Computed values

When WMoO6 (space group P4mm) (-2.4% [110] uniaxial strain) is calculated with GW (G0W0@PBE) (remark: doubtful: the cells may differ in a second way, such as a distortion that only some of them made, so their differences needn't come from the stated change), the calculated smallest direct gap is 1.103 eV.

When zinc-blende ZnS (space group F-43m) (-1.6% [001] uniaxial strain) is calculated with PW91, the calculated smallest direct gap is 1.950 eV. Experimentally, unstrained ZnS (cubic, F-43m) has a band gap of 3.68 eV (298 K).

We ran r2SCAN on an atomically thin sheet of Bi2S3 and found that its calculated smallest direct gap is 1.746 eV.

When rock-salt CsCl (space group Fm-3m) (under 6 GPa pressure) is calculated with HSE06@PBE, the calculated smallest direct gap is 5.941 eV. Experimentally, CsCl (Pm-3m) at ambient pressure has a band gap of 8.3 eV.

When w-BN (uniaxial [0001] strain of +3%, laterally clamped) is calculated with PBE, the calculated smallest direct gap is 7.559 eV. When BN (hexagonal (layered), P63/mmc) is measured, the smallest direct gap is 6.42 eV (film, 300 K, photocurrent excitation spectroscopy).

We ran GW (G0W0@LDA) on Zn2SSe (space group P-4m2) and found that its calculated smallest direct gap is 2.258 eV.

We ran B3LYP on BaSrTi2O6 (space group P4mm) and found that its calculated smallest direct gap is 4.053 eV. In the lab, BaSrTi2O6 (alloy, Pm-3m) shows a smallest direct gap of 3.96 eV (film, optical transmittance).

We ran r2SCAN on Al2O3 (space group R3m) (-0.75% (0001) biaxial strain) and found that its calculated smallest direct gap is 5.216 eV. In the lab, unstrained Al2O3 (sapphire, R-3c) shows a band gap of 9.0 eV.